{"compound": "H₄OsP₄", "space_group": "C2/m", "method": "DFT-HSE06", "calculated band gap [eV]": 0.00}
{"compound": "As₂CdSr₂", "space_group": "Cmc2₁", "method": "DFT-HSE06", "calculated band gap [eV]": 1.19}
{"compound": "LiN₂RbSi", "space_group": "Cccm", "method": "DFT-HSE06", "calculated band gap [eV]": 4.21}
{"compound": "SrCO3", "space_group": "R32", "method": "DFT-HSE06", "calculated band gap [eV]": 6.36}
{"compound": "O₆Sr₂TeZn", "space_group": "R-3m", "method": "DFT-HSE06", "calculated band gap [eV]": 4.24, "experimental value": "O6Sr2TeZn (C2/m): band gap = 4.14 eV (powder, 298 K, diffuse reflectance)"}
{"compound": "Cu₃LiS₂", "space_group": "P2₁", "method": "DFT-HSE06", "calculated band gap [eV]": 1.47}
{"compound": "BaCd₄Pt₂", "space_group": "P4₂/mnm", "method": "DFT-r2SCAN", "calculated band gap [eV]": 0.00}
{"compound": "BClMg₂N₂", "space_group": "C2/m", "method": "DFT-HSE06", "calculated band gap [eV]": 3.73}
{"compound": "Bi₂IO₄Tl", "space_group": "P4/mmm", "method": "an optimally tuned hybrid with spin-orbit coupling", "calculated band gap [eV]": 2.28}
{"compound": "BaSb2O4", "space_group": "C2/c", "method": "DFT-HSE06", "calculated band gap [eV]": 2.87}
{"compound": "barium hexafluorostannate", "space_group": "R-3", "method": "DFT-r2SCAN", "calculated band gap [eV]": 6.38}
{"compound": "Li₇Rh", "space_group": "I4₁/amd", "method": "DFT-r2SCAN", "calculated band gap [eV]": 0.00}
{"compound": "palladium sulfide", "space_group": "P4₂/mmc", "method": "DFT-r2SCAN", "calculated band gap [eV]": 0.00, "experimental value": "PdS (P42/m): band gap = 1.6 eV (approximate, n-type)"}
{"compound": "Cs3LaF6", "space_group": "Fm-3m", "method": "DFT-HSE06", "calculated band gap [eV]": 7.14}
{"compound": "Rb₂Te₃Ti", "space_group": "Cmcm", "method": "DFT-PBE", "calculated band gap [eV]": 0.38}
{"compound": "F₈Sc₂Sn", "space_group": "Cmc2₁", "method": "DFT-HSE06", "calculated band gap [eV]": 4.20}
{"compound": "ordered Na₀.₅Li₀.₅FeF₃", "space_group": "Pc", "method": "DFT-HSE06", "calculated band gap [eV]": 3.67}
{"compound": "BaGa₂N₄Zn₂", "space_group": "Cm", "method": "r²SCANh", "calculated band gap [eV]": 2.39}
{"compound": "BiMnNa", "space_group": "P4/nmm", "method": "DFT-r2SCAN", "calculated band gap [eV]": 0.79}
{"compound": "Lu₂MgO₄", "space_group": "Fd-3m", "method": "DFT-r2SCAN", "calculated band gap [eV]": 4.19}
{"compound": "KLiV2O6", "space_group": "I-4", "method": "DFT-r2SCAN", "calculated band gap [eV]": 3.23}
{"compound": "Cl₆KMn₄N", "space_group": "F-43m", "method": "r²SCAN+U", "calculated band gap [eV]": 2.92}
{"compound": "HgPtS₂", "space_group": "C2/m", "method": "DFT-HSE06", "calculated band gap [eV]": 1.74}
{"compound": "PNH5Cl", "space_group": "Pmn21", "method": "DFT-HSE06", "calculated band gap [eV]": 5.50}
{"compound": "Fe₄HfTa", "space_group": "F-43m", "method": "DFT-r2SCAN", "calculated band gap [eV]": 0.00}
{"compound": "IrTe2Cl", "space_group": "P21/c", "method": "DFT-HSE06", "calculated band gap [eV]": 1.59}
{"compound": "Pt₂Sb₃Sn₃", "space_group": "R-3", "method": "DFT-r2SCAN", "calculated band gap [eV]": 0.00}
{"compound": "R8 Ge", "space_group": "R-3", "method": "DFT-r2SCAN", "calculated band gap [eV]": 0.00}
{"compound": "AlHO₆Si₂", "space_group": "P-1", "method": "DFT-HSE06", "calculated band gap [eV]": 7.62}
{"compound": "BrO₃Tl", "space_group": "R3m", "method": "r²SCAN+rVV10", "calculated band gap [eV]": 3.72}
{"compound": "ordered BaZr₀.₇₅Ti₀.₂₅O₃", "space_group": "P4/mmm", "method": "DFT-HSE06", "calculated band gap [eV]": 3.37}
{"compound": "FeLu₆Sb₂", "space_group": "P-62m", "method": "DFT-r2SCAN", "calculated band gap [eV]": 0.00}